First-principles data

Q: What does GGA-PBE give for L10 NiFe in P4/mmm, tetragonal (uniaxial [001] strain of +1.5%) (remark: without LO-TO splitting)?
A: The top optical phonon is 278 cm⁻¹.

Q: What does GGA-PBE give for a sheet of C (remark: without LO-TO splitting)?
A: The top optical phonon is 1564 cm⁻¹.

Task: estimate the GGA-PBE result for alpha-NaOH (uniaxial [010] strain of -4.5%) (remark: without LO-TO splitting).
Answer: top optical phonon 3710 cm⁻¹

Task: estimate the MACE-MPA-0 (machine-learned potential) result for NaMo$_{2}$O$_{4}$ in Fd-3m, cubic (remark: not the ground state; without LO-TO splitting).
Answer: top optical phonon 484 cm⁻¹

Task: estimate the PET-OMAD-S (machine-learned potential) result for LaRu$_{2}$As$_{2}$ in I4/mmm, tetragonal (remark: without LO-TO splitting).
Answer: top optical phonon 269 cm⁻¹

Q: What does GGA-PBE give for Mg5ZnO6 in P2/m (-3.6% uniaxial strain along [001], other dimensions held) (remark: without LO-TO splitting)?
A: The top optical phonon is 636 cm⁻¹.

Q: What does PBE+D3(BJ) give for HfPtSe4 in P2/m (remark: without LO-TO splitting)?
A: The top optical phonon is 224 cm⁻¹.

As measured, Sn (alpha-Sn, diamond structure, Fd-3m) has a highest zone-centre phonon of 197 cm⁻¹ (film, Raman spectroscopy).
Q: What does PET-OMAD-S (machine-learned potential) give for alpha-Sn in Fd-3m, cubic (uniaxial [001] strain of +1.6%) (remark: without LO-TO splitting)?
A: The top optical phonon is 182 cm⁻¹.

Task: estimate the PBE+D3(BJ) result for AgSe$_{3}$ in P4/mmm, tetragonal (remark: without LO-TO splitting).
Answer: top optical phonon 212 cm⁻¹

Task: estimate the GFN1-xTB (tight binding) result for ordered AlP$_{0.4}$As$_{0.6}$ in R3m, rhombohedral (remark: without LO-TO splitting).
Answer: top optical phonon 428 cm⁻¹

Q: What does MACE-MPA-0 (machine-learned potential) give for 1H-CaAlSi in P-6m2, hexagonal (biaxially strained by +1% in the (0001) plane) (remark: without LO-TO splitting)?
A: The top optical phonon is 411 cm⁻¹.

Task: estimate the MACE-MPA-0 (machine-learned potential) result for Mg$_{2}$CdZnO$_{4}$ in P4/mmm, tetragonal (biaxially strained by -0.5% in the (100) plane) (remark: without LO-TO splitting).
Answer: top optical phonon 547 cm⁻¹

Task: estimate the rev-vdW-DF2 result for PbBrI in P3m1, trigonal (biaxially strained by +1.6% in the (0001) plane) (remark: without LO-TO splitting).
Answer: top optical phonon 111 cm⁻¹

Q: What does GGA-PBEsol give for GaSc2N3 in P3m1 (remark: without LO-TO splitting)?
A: The top optical phonon is 668 cm⁻¹.

Q: What does DFT-LDA give for MgCdTe2 in P4/mmm (-1.5% uniaxial strain along [001], other dimensions held) (remark: without LO-TO splitting)?
A: The top optical phonon is 189 cm⁻¹.

Q: What does r²SCAN give for SrAuBi in P6$_{3}$/mmc, hexagonal (biaxially strained by +1% in the (10-10) plane) (remark: without LO-TO splitting)?
A: The top optical phonon is 122 cm⁻¹.

Measurements on unstrained HfS2 (1T, P-3m1) find a highest zone-centre phonon of 337.4 cm⁻¹ (single crystal, 300 K, Raman scattering).
Q: What does PET-OMAD-S+D3(BJ) (machine-learned potential) give for CdI2-type HfS$_{2}$ (under +3.38% shear between [1-100] and [11-20]) (remark: without LO-TO splitting)?
A: The top optical phonon is 336 cm⁻¹.

Task: estimate the MACE-MPA-0 (machine-learned potential) result for Ta$_{3}$W$_{2}$Al$_{5}$ in P4/mmm, tetragonal (remark: without LO-TO splitting).
Answer: top optical phonon 287 cm⁻¹

Q: What does GGA-PBE give for ordered RbCl$_{0.8}$I$_{0.2}$ in P4/mmm, tetragonal (constrained to the Cs$_{5}$Cl$_{4}$I lattice) (remark: without LO-TO splitting)?
A: The top optical phonon is 133 cm⁻¹.

Task: estimate the PET-OMat-S (machine-learned potential) result for a two-dimensional crystal of MoS$_{2}$ (-2.4% equibiaxial in-plane strain) (remark: without LO-TO splitting).
Answer: top optical phonon 468 cm⁻¹

Task: estimate the EAM (force field) result for ZrTa in P-3m1, trigonal (remark: doubtful: it relaxed to a cell whose proportions differ from the given one's by over 8%; without LO-TO splitting).
Answer: top optical phonon 178 cm⁻¹

Measurements on unstrained LiF (Fm-3m) find a highest zone-centre phonon of 305.2 cm⁻¹.
Q: What does GGA-PBE give for LiF (uniaxial [001] strain of +1%) (remark: without LO-TO splitting)?
A: The top optical phonon is 288 cm⁻¹.

Task: estimate the PET-OMat-S (machine-learned potential) result for NaTaO$_{2}$S in P4/mmm, tetragonal (remark: without LO-TO splitting).
Answer: top optical phonon 484 cm⁻¹

Task: estimate the GGA-PBEsol result for NiCuAl in P3m1 (remark: without LO-TO splitting).
Answer: top optical phonon 346 cm⁻¹